DFT results

compound	space group	case	theory	remark	result	lab value
Ag2InAlSe4	I-4	-	TM	-	calculated minimum direct energy gap 0.804 eV	-
FrNa2AsS4	I-42m	+0.75% biaxial strain in the (100) plane	PET-MAD-S 1.6 (machine-learned potential)	-	atomic volume 29.7 Å3/atom	-
Sc3CoPd2Ag3Zn3	Imm2	-	DFT (r2SCAN)	-	density 7.875 g/cm^3; mean distance to the closest neighbouring atom 2.726 angstrom; cell length a 4.512 angstrom; cell length b 13.55 angstrom; unit cell dimension c 6.390 angstrom; average distance d_avg from Pd to the 8 nearest atoms 2.785 angstrom	-
AlSnSe3	P-31m	-	rMS-RPBEl	-	electron band mass 0.15 m₀	-
WTiSiC3	No. 156	-	DFT (r2SCAN)	-	atomic volume 12.1 Å3/atom	-
Ta2WCo	No. 225	on the lattice of Ta2WRu	DFT (r2SCAN)	-	mean distance to the closest neighbouring atom 2.762 angstrom; mean Co-site bond distance (CN = 8) 2.762 angstrom	-
wurtzite BAs	No. 186	-	GFN1-xTB (tight binding)	-	atomic volume 13.1 Å3/atom	BAs (F-43m): volume 13.63 Å³/atom (diffraction)
Al4SnAs2Se	No. 121	-	r2SCAN0	-	atomic volume 24.4 Å3/atom	-
NSe2O	No. 2	-	rVV10	-	wavenumber of the lowest-lying optical phonon at the Brillouin zone centre (negative if imaginary) 39.81 cm⁻¹	-
Ga3AlN4	R3m	+0.8% uniaxial strain along [11-20]	PET-OMat-S (machine-learned potential)	-	atomic volume 11.5 Å3/atom	-
ZrNbN2	P4/mmm	-	DFT (LDA)	-	density of electronic states g(E) within roughly 0.2 eV on either side of the Fermi level 0.437 states/eV per atom; average Fermi velocity 8.480 10⁵ m/s	-
Hg3CdSe4	R3m	-	CAM-B3LYP	-	calculated VBM–CBM gap 2.18 eV	-
Ga6AsP3Sb2	No. 1	-	DFT (LDA)	-	calculated minimum direct energy gap 0.453 eV	-
VMoC2	No. 160	-	BLYP	-	density of electronic states g(E) within roughly 0.2 eV on either side of the Fermi level 0.548 states/eV per atom; average Fermi velocity 3.332 10⁵ m/s	-
alpha-MoTe2	-	-	r2SCAN+rVV10	-	atomic volume 25.8 Å3/atom	volume 24.96 Å³/atom (diffraction)
Ge2S3Se	No. 6	+2% biaxial strain in the (100) plane, other dimensions held	DFT (LDA)	-	elastic strain energy 9.282 meV/atom; average of the two in-plane principal stresses (tension taken as positive) 3.700 GPa	-
Pb4Se3Te	No. 65	-	SevenNet-l3i5 (machine-learned potential)	-	E_form -0.52 eV/atom	-
CuAlSe2	No. 84	-	hybrid DFT (HSE06)	-	calculated VBM–CBM gap 3.77 eV	CuAlSe2 (I-42d): band gap 2.67 eV (295 K)
Ti6CuRu2Zn3	Cmmm	-	PET-OMat-S (machine-learned potential)	-	G_VRH 48.72 GPa; polycrystalline Young's modulus (Hill) 130.8 GPa; Γ-point frequency of the computational cell's topmost phonon branch 277.3 cm⁻¹; mixing energy relative to Ti2RuZn and Ti2CuZn in the P4/mmm structure -2.156 meV/atom; ν_H 0.342; longitudinal sound speed in the polycrystalline material 5.440 km/s	-
B6NP5	Pmm2	-	GW (G0W0@r2SCAN)	-	calculated minimum direct energy gap 1.810 eV	-
Ti2MoRu9	No. 164	-	PET-MAD-S 1.6 (machine-learned potential)	-	compression modulus 236 GPa	-
TiZr2Al	No. 139	-	optB88-vdW	-	density of electronic states g(E) within roughly 0.2 eV on either side of the Fermi level 1.036 states/eV per atom; average Fermi velocity 2.854 10⁵ m/s	-
Mg2Mn2SeTe3	No. 115	on the lattice of Mg2Zn2SeTe3	r2SCAN+rVV10	-	magnetic moment per atom 1.25 μ_B/atom	-
CuPtF6	No. 148	+2% uniaxial strain along [0001]	SevenNet-0 (machine-learned potential)	without LO-TO splitting	highest-frequency Γ mode without LO–TO splitting 514 cm⁻¹	-
HfTaN	No. 65	on the lattice of HfZrN	DFT (r2SCAN)	-	mean distance to the closest neighbouring atom 2.212 angstrom; mean Ta-site bond distance (CN = 3) 2.272 angstrom	-
BaSrCa2Zn2Te6	No. 38	-	PET-OMAD-S (machine-learned potential)	-	atomic volume 31.2 Å3/atom	-
CdHgO2	No. 194	-	r2SCANh	-	calculated minimum direct energy gap 1.752 eV	-
Mg3S2Se	No. 9	-	mBJ	-	calculated VBM–CBM gap 4.51 eV	-
CrW2	No. 12	-	hybrid DFT (HSE06)	-	θ_D from the mean sound velocity 437.5 K	-
YAgO2	No. 194	at 12 GPa	DFT (PBEsol)	without LO-TO splitting	highest-frequency Γ mode without LO–TO splitting 724 cm⁻¹	-
Rb3KSe2	No. 115	-	hybrid DFT (HSE06)	-	E_form -1.17 eV/atom	-
Ta7Pt	No. 139	-1.5% uniaxial strain along [100], other dimensions held	rSCAN	-	density of electronic states g(E) within roughly 0.2 eV on either side of the Fermi level 0.661 states/eV per atom	-